DFT results

At the PBE level, an atomically thin sheet of Sn2PtSSe5 (remark: doubtful) shows an ionisation energy of 5.63 eV.

According to PBE+D3, the (10-10) surface of MgZnO2 [R-3m] (5.3 Å film) has an ionisation energy of 4.86 eV.

At the PBEsol level, tungsten on the titanium site (WTi) in cubic TiCo [Pm-3m] (1 in 16) (remark: doubtful) shows an electronic density of states near the Fermi level (within about 0.4 eV) of 1.084 states/eV per atom, a net spin magnetization integrated over the cell of 11.33 Bohr magnetons and a largest on-site spin moment of 0.795 Bohr magnetons.

At the r²SCAN level, a sheet of Ga2TeSe shows an a-axis length of 3.936 angstrom, a mean nearest-neighbour distance of 2.504 angstrom, a vertical distance between the top and bottom atoms of 4.836 angstrom and an average distance d_avg from Te to the 3 nearest atoms of 2.628 angstrom.

At the r²SCAN level, aluminum on the molybdenum site (AlMo) (site 4 of 4) in trigonal Mo2S2SeTe [P3m1] (1 in 12) (remark: doubtful) shows a net spin magnetization integrated over the cell of 0.414 Bohr magnetons and a largest on-site spin moment of 0.148 Bohr magnetons.

At the PBEsol level, niobium on the titanium site (NbTi) (site 2 of 3) in trigonal TiSiC2 [P3m1] (1 in 12) (remark: doubtful) shows a net spin magnetization integrated over the cell of 0.996 Bohr magnetons.

According to PET-OMAD-S (machine-learned potential), θ-Al2Cu [I4/mcm] has an atomic volume of 14.5 Å^3/atom. When it is measured, the volume is 14.96 Å³/atom (diffraction).

At the MACE-MPA-0+D3(BJ) (machine-learned potential) level, β-TaNO [P21/c] shows an enthalpy of formation of -2.11 eV/atom.